1. TiWO₅ in Pmma: PBE (remark: doubtful) hole effective mass mh* harmonically averaged over directions 2.079 m₀
2. HfMn6Sn6 in P6/mmm, spins alternating (10-11) planes: PBE ρ_calc 8.742 g/cm^3, ⟨dNN⟩ 2.762 Å
3. TiSi₃O₈ in Cmmm, biaxially strained by -0.8% in the (100) plane: PBEsol d_max from Ti to its first coordination shell 1.929 Å, ε⊥ (normal to the (100) plane) 0.364 %
4. MoIn₄ in Immm: PBEsol mean atomic volume 23 Å^3/atom
5. Na₂TaNbO₆ in R-3: PW91 (remark: doubtful) electron effective mass 0.48 m₀
6. elemental sulfur in Cmmm: PBE ρ_calc 3.107 g/cm^3, ⟨dNN⟩ 2.576 Å, a-axis lattice constant 3.638 Å, lattice parameter b 3.657 Å, cell parameter along the c axis 2.576 Å, average nearest-neighbor distance at the 6-coordinate S site 2.578 Å [observed: S (octahedral (orthorhombic), Fddd): density = 2.07 g/cm³ (273 K)]
7. D022 hafnium trialuminide: PBE ρ_calc 6.206 g/cm^3, ⟨dNN⟩ 2.792 Å, a-axis lattice constant 3.948 Å, cell parameter along the c axis 8.907 Å, average nearest-neighbor distance at the 12-coordinate Hf site 2.914 Å [observed: a = 3.893, c = 8.925 Å (D022)]
8. lanthanum oxide iodide in P4/nmm: HSE06 calculated smallest direct gap 4.460 eV [observed: optical gap = 4.82 eV (powder, diffuse reflectance edge)]
9. zinc-blende aluminum monophosphide in F-43m, biaxially strained by +1.2% in the (110) plane: GFN1-xTB (tight binding) (remark: without LO-TO splitting) highest-frequency Γ mode without LO–TO splitting 362 cm^-1 [observed: unstrained AlP (F-43m): zone-centre TO phonon = 54.3 meV]
10. NbSnS₂Se₂ in P-6m2, under 6 GPa pressure: PBE+D3(BJ) mean atomic volume 19 Å^3/atom
11. Ta2S5 in P2/m, at 3 GPa: rev-vdW-DF2 calculated bandgap 0.0 eV
12. LaLuF6 in P2/m, +1.6% uniaxial strain along [010]: SevenNet-l3i5 (machine-learned potential) strain-induced change in total energy 1.308 meV atom⁻¹, uniaxial stress (tension positive) 1.629 GPa
13. chromium(III) nitride in I4/mmm: PBE max. atomic spin moment ms 2.059 Bohr magnetons, shear modulus (VRH average) 160.0 GPa, aggregate Young's modulus Y (VRH) 394.1 GPa, Poisson's ratio (Hill) 0.231, longitudinal sound velocity vl (polycrystalline) 8.657 km/s, isotropic aggregate VS 5.119 km/s [observed: CrN (B1-NaCl, Fm-3m): Young's modulus = 400 GPa; CrN (Fm-3m): Poisson's ratio = 0.22 (film); CrN (phase not stated): ordered moment = 2.4 μB (for Cr, 77 K)]
14. Pb₂SnTiO₆ in P4/mmm, under 9 GPa pressure: PBEsol calculated smallest direct gap 1.764 eV
15. wurtzite InN in P63mc, +1.5% uniaxial strain along [0001]: PBE average Poisson strain -0.371 %
16. InGaSe₂, sheet, uniaxial strain of -1.6% in the sheet plane, transverse to the shortest primitive vector: HSE06+D3(BJ) calculated smallest direct gap 2.432 eV
17. YScTi₂O₆ in P-3m1: MACE-MPA-0 (machine-learned potential) shear modulus (VRH average) 54.11 GPa, aggregate Young's modulus Y (VRH) 147.2 GPa, C11 248.1 GPa, C12 169.5 GPa, C13 125.2 GPa, C33 248.6 GPa
18. AlCu in R-3m: r2SCAN mean atomic volume 13 Å^3/atom [observed: AlCu (C2/m): volume = 14.03 Å³/atom (diffraction)]
19. manganese metatitanate in R3c, under 2 GPa pressure: r2SCAN mean atomic volume 11 Å^3/atom [observed: MnTiO3 (R-3) at ambient pressure: volume = 10.89 Å³/atom (diffraction)]
20. zinc-blende iron mononitride in F-43m, biaxially strained by -1.2% in the (001) plane: r2SCAN mean atomic volume 9 Å^3/atom [observed: unstrained FeN (F-43m): volume = 9.99 Å³/atom (diffraction)]
21. wurtzite ZnS in P63mc: SCAN calculated bandgap 2.7 eV [observed: band gap = 3.91 eV (2H, 2 K, gap at Gamma)]
22. LaCeBr₆ in P-6, uniaxially strained by +3% along [0001], zero transverse strain: PBE max. atomic spin moment ms 0.992 Bohr magnetons, uniaxial stress (tension positive) 1.374 GPa
23. Co₂Ni₂Al₃ in R-3m, biaxially strained by +1.2% in the (0001) plane: PBE density of electronic states g(E) within roughly 0.2 eV on either side of the Fermi level 1.101 states/eV per atom, electron spin polarization in an energy window around EF -45.17 %, max. atomic spin moment ms 1.173 Bohr magnetons
24. platinum monosilicide in Pmmn, in the unit cell of NiSi: MS2 density of electronic states g(E) within roughly 0.2 eV on either side of the Fermi level 0.095 states/eV per atom